Computed values

Crystal	Symmetry	Case	Theory	Remark	Result	measured
B2 IrAl	Pm-3m	Zn substituting for Ir, 1 in 16	HSE06	doubtful: it includes the strain energy of another functional's geometry	substitution energy E_sub 2.40 eV	-
Ir3Rh	Pm-3m	(111) surface, 17.6 Å film	MS1	-	E_vac − EF 5.49 eV	-
monoclinic CsNaCuP	P2₁/m, monoclinic	Si-for-P substitution, 1 in 8	r²SCANh	doubtful	calculated widest DOS gap near the Fermi level EF 0.775 eV	-
alpha-SnSe	Pnma, orthorhombic	two-dimensional structure, 2 layers	r²SCAN+rVV10	-	E_vac − E_VBM 4.64 eV	SnSe (orthorhombic (GeS-type, Pnma)): ionisation energy 4.92 eV ((100) face, XPS secondary cut-off)
FrRb2Br3	P-3m1	neutral Br vacancy (next to 3 Fr and 3 Rb), 24-atom cell, from the pure elements	PBEsol	-	formation energy E_f 3.97 eV	-
rhombohedral Fe₃Te₈	R-3, rhombohedral	Cr-for-Fe substitution, 1 in 9	PBEsol+DMFT	-	maximum PM-phase persistent d-shell moment 3.482 μB; maximum instantaneous local moment of a d shell 3.687 μB	-
monoclinic Ca₂CdI₆	C2/m, monoclinic	-	rVV10	-	cell volume per atom 38.9 Å³ per atom	-
rhombohedral Cd₇Se₅Te₂	R3m, rhombohedral	In-for-Cd substitution (site 7 of 7), 1 in 21	r²SCAN+D3(BJ)-ATM	doubtful: the moment doesn't fit the electron count, so bands are partly filled on this k-mesh	calculated HOMO-LUMO gap 0.000 eV	-
tetragonal Ni₂B	I4/mcm, tetragonal	Hf-for-Ni substitution, 1 in 16	r²SCAN+rVV10	-	average DOS within approximately ±0.4 eV of the Fermi level 0.492 states/eV per atom	-
tetragonal LaOsGe₃(100) surface	I4mm, tetragonal	8.8 Å film	r2SCAN	-	E_vac − EF 4.26 eV	-
orthorhombic KPO₂F₂	Pnma, orthorhombic	-	HSE06	-	unit-cell edge length a 8.126 Å; lattice constant b 6.201 Å; lattice parameter c 7.846 Å	a = 8.039, b = 6.205, c = 7.635 Å (diffraction, on the paper's own axes)
tetragonal Fe₃Al₄	I4/mmm, tetragonal	Cr-for-Fe substitution (9-fold site), 1 in 15	PBEsol	doubtful	substitution energy E_sub 0.44 eV	-
KZrTe2	-	(11-20) film, about 8 Å thick (on the ordered crystal's own axes), with Na for the outermost K	vdW-DF-C09	-	E_vac − EF 3.83 eV	-
orthorhombic Ir₈Cu₂Al₅Ga	Amm2, orthorhombic	-	r²SCAN+SOC	-	average DOS within approximately ±0.4 eV of the Fermi level 0.385 states/eV per atom	-
tetragonal TbAgTe₂(001) surface	P-42₁m, tetragonal	9.4 Å film	PBEsol	not the ground state	magnetization M 1.50 μ_B/atom	-
trigonal Li₂SrSe₂(11-20) surface	P-3m1, trigonal	8.6 Å film	TPSS	-	electron affinity 1.86 eV	-